Calculated properties

compound, symmetry, expt., theory, r2SCAN gap without the coupling [eV]
LiHfF5, No. 15, -, r2SCAN, 7.70
Ga2ThBr6, No. 58, -, r2SCAN, 2.89
RaH2, No. 194, -, r2SCAN, 2.45
rubidium tetrachlorogallate, No. 62, -, r2SCAN, 5.21
KNaP3, No. 69, -, r2SCAN, 0.67
La4AcN5, No. 71, -, r2SCAN, 0.08
Ba4Zn3F14, P-62m, -, r2SCAN, 5.71
Hf3Pd3Sb4, No. 220, -, r2SCAN, 0.81
Sr2ZnMoO6, No. 14, "Sr2ZnMoO6 (I4/m): band gap = 2.7 eV (powder, diffuse reflectance)", r2SCAN, 2.53
C16H16Ag2F6N2O6S4, No. 2, -, r2SCAN, 2.90
C32H30N2O8, No. 1, -, r2SCAN, 2.09
LiTi2N3, No. 71, -, r2SCAN, 0.45
rhombohedral K2Sn2O3, -, -, r2SCAN, 1.36
K2Mo3O10, C2/c, -, r2SCAN, 3.74
C19H16AuClN2, Cc, -, r2SCAN, 3.04
FrTaB2O6, No. 31, -, r2SCAN, 3.95
Ca3LaAs3, No. 198, -, r2SCAN, 1.43
Al3O3N, R-3m, -, r2SCAN, 4.99
In2Se3, P-3m1, In2Se3 (α): band gap = 1.35 eV, r2SCAN, 0.30
Cu2HfSeS2, No. 12, -, r2SCAN, 0.92
Na4Ra3Sb4, Immm, -, r2SCAN, 0.09
SrNb2O4, Pbcm, -, r2SCAN, 1.34
LiPaPN, No. 129, -, r2SCAN, 0.29
H3SI, No. 160, -, r2SCAN, 4.07